Simulation summary

Crystal, Symmetry, System, Functional, Result, measured
Ta48Ge15S, No. 1, -, r2SCAN, magnetic moment 0.00 μB/atom, -
Mn3Pd2, P2/m, -, r2SCAN+rVV10, shear modulus 72 GPa; Young's modulus 183 GPa, -
Pt8Al, I4/mmm, (411) surface, r2SCAN, surface energy 1.86 J/m2, -
GdSn22SbO48, Cm, -, r2SCAN, shear modulus 95 GPa; Young's modulus 247 GPa, -
TaZnCN, No. 156, (01-12) surface, r2SCAN, surface energy 1.32 J/m2, -
Nd2O3 (neodymium sesquioxide), No. 164, -, HSE06, formation energy -3.44 eV/atom, "formation enthalpy -1810 kJ/mol (A-type hexagonal, 298 K)"
GdBO3 (gadolinium orthoborate), No. 62, -, HSE06, computed least direct gap 6.51 eV, -
Sr9C28O6, No. 147, -, r2SCAN+rVV10, formation energy -0.83 eV/atom, -
Ca3HfSnO7, Cc, interstitial H, the study of a defect in HSE06 (on r2SCAN's structures), "interstitial hydrogen's donor level below the conduction-band bottom, by HSE06 0.79 eV; defect's acceptor level by HSE06, above the valence-band top 4.28 eV; defect's deepest level by HSE06, from the nearer band edge 0.79 eV", -
KSc3O5, No. 12, (201) surface, r2SCAN+rVV10, surface energy 0.89 J/m2, -
Y2Hf7N10, No. 12, (51-1) surface, r2SCAN, surface energy 1.36 J/m2, -
SnS (stannous sulfide), No. 186, -, r2SCAN+rVV10, volume 27.4 Å³/atom, SnS (Pnma): volume 24.54 Å³/atom (diffraction)
Cd2As2Te, No. 17, "neutral Cd vacancy, Cd-rich conditions", r2SCAN, formation energy 1.65 eV, -
Cs2Ba4CuZn4Ge4Si25, P1, -, r2SCAN, volume 21.7 Å³/atom, -
CrO(PO4), Pnma, -, r2SCAN, computed band gap 1.51 eV, -
TlMoS2, P63/mmc, -, r2SCAN+rVV10, density 7.53 g/cm³; energy above competing phases 46 meV/atom; cohesive energy 4.32 eV/atom; states at Fermi level 0.47 per eV per atom, -